We ran MACE-MPA-0 (machine-learned potential) on Ni4GeSi3 (Pm) (remark: without LO-TO splitting) and found that its highest zone-center phonon is 360 cm-1. When FeSi-type RuSi (P213) (+1.5% biaxial strain in the (001) plane, other dimensions held) is calculated with r2SCAN meta-GGA (remark: without LO-TO splitting), the highest zone-center phonon is 433 cm-1. When PtSTe (R3m) is calculated with PBE+D3(BJ) (remark: without LO-TO splitting), the highest zone-center phonon is 220 cm-1. When PtSi (P2_13) is calculated with WC (remark: without LO-TO splitting), the highest zone-center phonon is 313 cm-1. When tetragonal SrC2 (I4/mmm) (+2% axial strain in the [001] direction) is calculated with PET-OMat-S (machine-learned potential) (remark: without LO-TO splitting), the highest zone-center phonon is 1836 cm-1. Experiment gives unstrained SrC2 (I4/mmm) a highest zone-centre phonon of 1852 cm⁻¹ (Raman). When Ba2F2ClI (P4mm) is calculated with GGA-PBEsol (remark: without LO-TO splitting), the highest zone-center phonon is 274 cm-1. When InGaSe2 (P4/mmm) (+1.5% biaxial strain in the (001) plane) is calculated with GGA-PBEsol (remark: without LO-TO splitting), the highest zone-center phonon is 170 cm-1. We ran GGA-PBE on AgCuS (Cmcm) (+3% biaxial strain in the (001) plane, other dimensions held) (remark: without LO-TO splitting) and found that its highest zone-center phonon is 311 cm-1. We ran PET-MAD-S 1.6 (machine-learned potential) on a sheet of SrHfTe6 (remark: without LO-TO splitting) and found that its highest zone-center phonon is 161 cm-1. We ran MACE-MPA-0 (machine-learned potential) on YOCl (P4/nmm) (using the CeOCl cell parameters) (remark: without LO-TO splitting) and found that its highest zone-center phonon is 455 cm-1. We ran CHGNet 0.3.0 (machine-learned potential) on GeSiO4 (Pmn2_1) (remark: without LO-TO splitting) and found that its highest zone-center phonon is 872 cm-1. We ran GGA-PBEsol on rutile TiO2 (P42/mnm) (remark: without LO-TO splitting) and found that its highest zone-center phonon is 794 cm-1. As measured, TiO2 (P42/mnm) has a highest zone-centre phonon of 828 cm⁻¹ (300 K, polarised Raman). When cubic SrF2 (Fm-3m) is calculated with GGA-PBEsol (remark: without LO-TO splitting), the highest zone-center phonon is 284 cm-1. Experiment gives it a highest zone-centre phonon of 383 cm⁻¹ (fluorite, 300 K). We ran r2SCAN+D3(BJ) on Ga2TeSe (P6_3mc) (remark: without LO-TO splitting) and found that its highest zone-center phonon is 299 cm-1. When anatase-type SnO2 (I4_1/amd) (using the ZrO2 cell parameters) is calculated with GGA-PBEsol (remark: without LO-TO splitting), the highest zone-center phonon is 710 cm-1. As measured, unstrained SnO2 (rutile, P42/mnm) has a highest zone-centre phonon of 779.2 cm⁻¹ (powder, Raman). When NbAs (I4_1md) is calculated with DFT-LDA (remark: without LO-TO splitting), the highest zone-center phonon is 270 cm-1. In the lab, it shows a highest zone-centre phonon of 268 cm⁻¹ (at room temperature, by Raman spectroscopy, on a single crystal). We ran GFN1-xTB (tight binding) on GaAl2As3 (Imm2) (remark: without LO-TO splitting) and found that its highest zone-center phonon is 332 cm-1. When TiGeSi4N8 (Pm) is calculated with GGA-PBEsol (remark: without LO-TO splitting), the highest zone-center phonon is 1006 cm-1. We ran MACE-MPA-0 (machine-learned potential) on Sc2Hf3C4N (R3m) (remark: without LO-TO splitting) and found that its highest zone-center phonon is 642 cm-1. We ran GGA-PBEsol on LuTaO4 (Pc) (remark: without LO-TO splitting) and found that its highest zone-center phonon is 814 cm-1. We ran GGA-PBE on Cd2HfO4 (Pbam) (remark: without LO-TO splitting) and found that its highest zone-center phonon is 632 cm-1. We ran PET-MAD-S 1.6 (machine-learned potential) on Ta4AlTe4Se4 (F-43m) (remark: without LO-TO splitting) and found that its highest zone-center phonon is 323 cm-1. When LiAlH4 (P-43m) (biaxially strained by +1.5% in the (110) plane, cell otherwise fixed) is calculated with GGA-PBEsol (remark: without LO-TO splitting), the highest zone-center phonon is 1861 cm-1. In experiments on unstrained LiAlH4 (alpha, monoclinic, P21/c), the highest zone-centre phonon is 1829 cm⁻¹ (powder, 300 K, Raman spectroscopy). When Ag5CuSn2 (Pmm2) is calculated with PET-MAD-S 1.6 (machine-learned potential) (remark: without LO-TO splitting), the highest zone-center phonon is 160 cm-1.